Cs$_{2}$RbNa$_{3}$As$_{2}$ (space group R$\bar{3}$m, no. 166) | N12-SX | computed band gap: 0.54 eV
W$_{2}$V$_{2}$Si$_{3}$Ge (space group Pm, no. 6) | mBEEF | density of states within about 0.2 eV of the Fermi level: 0.577 states/eV per atom
CuAlTe$_{2}$ (copper aluminium ditelluride) (space group I$\bar{4}$2d, no. 122), -1.5% biaxial strain in the (100) plane | DFT (r2SCAN) | computed smallest direct gap: 1.690 eV [experiment: unstrained CuAlTe2 (I-42d): band gap = 2.06 eV]
Zr$_{6}$PtBiSb (space group P$\bar{6}$, no. 174) | LAK | density of states within about 0.4 eV of the Fermi level: 0.653 states/eV per atom